According to SevenNet-l3i5+D3(BJ) (machine-learned potential), SSe3SnZr (P3m1) (1 + 1 superlattice) has a formation energy of -0.92 eV/atom. At the SCAN level, TiWV2O8 (P2) (2 + 2 superlattice) shows a largest spin moment on one atom of 1.823 μB. According to PET-OMAD-S (machine-learned potential), AuGeLu (P63mc) has a volume of 19.5 Å³/atom. In experiments on it, the volume is 19.68 Å³/atom (diffraction). According to MACE-MPA-0 (machine-learned potential), HfSe8Sn3 (R-3m) has a formation energy of -0.58 eV/atom. According to AM05, AlAs2BGa2N2 (Pm) (1 + 1 superlattice) has a density of states within about 0.4 eV of the Fermi level of 0.100 states/eV per atom. According to PBE+D3(BJ), a 2D sheet of CdI2 (cadmium iodide) (two layers, turned 180°, I over a deeper I) has a binding energy of the two layers of 0.213 J/m². At the PBEsol level, AlAsGaP (Pmm2) (3 + 3 superlattice) shows a density of 3.912 g/cm³, a mean distance to the nearest neighbour of 2.394 Å, a lattice constant a of 3.935 Å, a lattice constant b of 3.936 Å, a lattice constant c of 16.66 Å and a mean distance from Al to its 4 nearest neighbours of 2.411 Å. At the PBE level, CNTa2 (Pmm2) shows a density of states within about 0.4 eV of the Fermi level of 0.521 states/eV per atom. At the GLLB-SC level, Cd4S2SeTe (I-42m) shows a calculated band gap of 1.60 eV. At the HSE06@PBE level, a 2D sheet of Bi2Se2Te shows an ionization potential of 6.20 eV. At the LDA level, a sheet of Bi2Te3 (two layers, turned 180°, Te over Te) shows a calculated smallest direct gap of 0.938 eV. At the r2SCAN level, Al2As4GaTi (P-4m2) shows a magnetic moment of 0.12 μB/atom. According to PBEsol, NZr2 (P42/mnm) has a formation energy of -1.41 eV/atom. According to PET-OMat-S (machine-learned potential), Hf2ZrCB2 (P3m1) has an elastic constant C44 of 129.4 GPa and a highest zone-centre vibration of the computed cell of 561.0 cm⁻¹. At the rigid-ion Morse (force field) level, BaO6SnSrZr (Pmmm) (1 + 1 superlattice) shows a bulk modulus of 166 GPa. At the PET-OMat-S+D3(BJ) (machine-learned potential) level, InMgN3Si (Cc) shows a bulk modulus of 156 GPa.